First-principles data

| Formula | Symmetry | Functional | Remark | Calculated energy band gap [eV] | observed |
|---|---|---|---|---|---|
| As3 Sb1 Sn2 Zn2 | C2 | HSE06 | - | 0.51 | - |
| Li1 O6 Ti3 | C2/c | r2SCAN | - | 0.00 | - |
| Mg3MnTe4 | Pmm2 | r2SCAN | - | 2.66 | - |
| B1 Cs1 N2 Na2 | I4/mmm | HSE06 | - | 3.59 | - |
| Cd1 Ga4 Sb4 Se1 | R3m | HSE06+D3 | - | 0.95 | - |
| Cu2ZnSiTe3S | Cm | r2SCANh | - | 1.15 | - |
| S1 Sb4 Te2 | R-3m | r2SCAN+D4 | without spin-orbit coupling | 0.00 | - |
| Ca2TaMoO6 | P21/m | HSE06 | - | 2.17 | - |
| K1 Li1 Te1 | P4/nmm | HSE06 with spin-orbit coupling | - | 3.01 | - |
| CaCuF4 | I4/mcm | r2SCAN+U | - | 3.78 | - |
| double perovskite Ca3WO6 | - | HSE06 | - | 4.71 | band gap = 3.6 eV (powder, diffuse reflectance) |
| Bi1 P1 Sc2 | R-3m | r2SCAN | - | 0.00 | - |
| Hg1 Mg1 Te2 | I-42d | an optimally tuned hybrid with spin-orbit coupling | - | 1.59 | - |
| Ga2 Mg2 S4 Te1 | P-3m1 | HSE06 | - | 0.00 | - |
| Cu1 Te2 Y1 | P2/m | r2SCAN+rVV10 | - | 0.35 | Cu1 Te2 Y1 (low-temperature trigonal, P-3m1): band gap = 0.6 eV (ceramic) |
| KNd(SO4)2 | P-1 | r2SCAN+rVV10 | 4f levels left out | 6.35 | - |
| BaTh3As4 | P63/mmc | r2SCAN+rVV10 | - | 0.00 | - |
| Lu1 Pd1 Sn1 | P-62m | PBEsol | - | 0.00 | - |
| CsHoZnTe3 | Cmcm | HSE06 | 4f levels left out | 2.16 | band gap = 2.12 eV (approximate value) |
| Ba1 Cu1 | P6_3/mmc | r2SCAN+rVV10 | - | 0.00 | - |
| Ag1 La1 O1 Se1 | P4/nmm | HSE06 | - | 2.18 | - |
| Cr3 Dy1 Mg2 S8 | R-3m | HSE06 | 4f levels left out | 2.51 | - |
| Mg1 Mo2 O6 | P2_1/c | HSE06 | - | 1.06 | - |
| LuAG (Lu3Al5O12) | - | r2SCAN | - | 5.29 | optical gap = 7.28 eV (8 K, host exciton peak) |
| P2 Sr3 | I-42d | HSE06 | - | 0.62 | - |
| K3Mn2F7 | I4/mmm | r2SCAN+U | - | 3.94 | - |
| La2O2(SO4) | C2/c | HSE06 with spin-orbit coupling | - | 6.81 | band gap = 5.3 eV (monoclinic) |
| monoclinic AlNbO4 | - | DD-r2SCANH with spin-orbit coupling | - | 6.28 | - |
| Al2 Te4 Zn1 | I-4 | an optimally tuned hybrid with spin-orbit coupling | - | 2.65 | - |
| Co1 O4 Sm1 Sr1 | I4mm | r2SCANh | 4f levels left out | 2.09 | - |
| BaLaMgRuO6 | R3 | HSE06 | - | 2.47 | - |
| O8 Sc2 V3 | C2/m | HSE06 | - | 1.92 | - |